DFT results

formula & space group & system & method & remark & WF [eV] & expt. \\
\hline
2H-VS2 & P63/mmc & sheet, 2 layers & LDA & doubtful & 6.19 & - \\
FeNi3ZnAl3(110) surface & P4mm & 4.1 Å slab & GGA-PBE & - & 4.53 & - \\
CaMoS2Cl(100) surface & I-4m2 & 3.8 Å slab & LDA & - & 4.91 & - \\
trisilver tetroxide(010) surface & P2_1/c & 13.8 Å slab & r2SCAN+D3(BJ) & - & 6.22 & - \\
MoRu & P-6m2 & (11-20) surface, 8.2 Å film & GGA-PBEsol & - & 4.26 & - \\
orthorhombic PtSi & Pnma & (100) surface, 11.1 Å film & GGA-PBE & - & 4.96 & PtSi (Pnma): work function 4.97 eV \\
HfPtSi(010) surface & Pnma & 5.8 Å slab & LDA & - & 4.79 & - \\
platinum(110) surface & - & 5.6 Å slab & LDA & - & 5.84 & work function 5.4 eV ((110) face) \\
Zr2N2O & - & (001) thin film, slab thickness of about 8 Å, indexed in the ordered cell, O atoms nearest the surface replaced with S & GGA-PBEsol & - & 4.71 & - \\
Ta2C & - & (10-10) film, about 8 Å thick, with W for the outermost Ta & LDA & - & 3.79 & - \\
niobium(IV) selenide & P6_3/mmc & free-standing 2D crystal, 3-layer-thick film & GGA-PBE & - & 5.66 & NbSe2 (P63/mmc): work function 5.9 eV \\
ZrTiN2(001) surface & Pmmn & 12.4 Å slab & WC & - & 2.97 & - \\
GaBi & P4/nmm & (100) surface, 4.7 Å film & GGA-PBEsol & - & 3.97 & - \\
In & - & (110) film, about 15 Å thick, with Sn for the outermost In & GGA-PBEsol & - & 4.17 & - \\
hexagonal tantalum disilicide(0001) surface & - & 4.4 Å slab & GGA-PBE & - & 4.35 & TaSi2 (P6222): work function 4.71 eV (298 K) \\
NbMoS4 & Cm & free-standing 2D crystal, 2-layer-thick film & PBE+D3(BJ) & - & 6.04 & - \\
TaWMoP3 & P3m1 & (11-20) surface, 6.5 Å film & r²SCAN & - & 4.43 & - \\
Hf2ZrSe3Te3 & - & As substitutional on Te (site 1 of 3) in a sheet, 16.7% As doping & GGA-PBEsol & - & 5.30 & - \\
TaAl(11-20) surface & P-6m2 & 5.9 Å slab & GGA-PBE & - & 3.83 & - \\
fluorite-type Al2Cu(110) surface & - & 6.1 Å slab & GGA-PBEsol & - & 4.54 & - \\
hcp elemental iron(10-10) surface & P6_3/mmc & 17.0 Å slab & GGA-PBE & doubtful & 4.83 & Fe (β, Im-3m): work function 4.62 eV (flagged relatively uncertain, photoemission) \\
PdPtSbSn(11-20) surface & P3m1 & 6.2 Å slab & GGA-PBE & - & 4.46 & - \\
Ti2GeSi3(100) surface & C2 & 4.2 Å slab & GGA-PBE & - & 4.23 & - \\
TiGeSi(001) surface & C2/c & 6.5 Å slab & revPBE & - & 3.63 & - \\